First-principles data

| Compound | Symmetry | Functional | Mean atomic volume [Å³ per atom] | experiment |
|---|---|---|---|---|
| Y3Ru2Zn | P4/mmm, tetragonal | PET-MAD-S 1.6 (machine-learned potential) | 20.6 | - |
| Ta2MoWS3Se5 | Cm, monoclinic | r2SCAN+D3(BJ) | 20.4 | - |
| Hf6FeSn2 | P-62m, hexagonal | DFT-HSE06 | 20.7 | - |
| AuAgBiSe3 | P21/m, monoclinic | DFT-PBEsol | 23.9 | - |
| MgTe | R-3m | rVV10 | 33.4 | MgTe (P63mc): volume = 33.00 Å³/atom (diffraction) |
| HoAsO4 | I41/amd | DFT-PBEsol | 13.0 | - |
| Nb2V3W3 | Cmmm | r2SCAN+SOC | 15.4 | - |
| CdGe2O5 | P-1 | DFT-PBEsol | 11.3 | - |